Simulation summary

DFT (PBEsol) predicts that the (0001) surface of beta-Ge3N4 in P63/m (7.7 Å film) has a theoretical band gap of 0.84 eV. DFT (r2SCAN) predicts that the (110) surface of chalcopyrite CuGaSe2 in I-42d (8.0 Å film) has a theoretical band gap of 1.24 eV. In the lab, bulk CuGaSe2 (I-42d) shows a band gap of 1.7 eV (experimental value quoted from Samanta).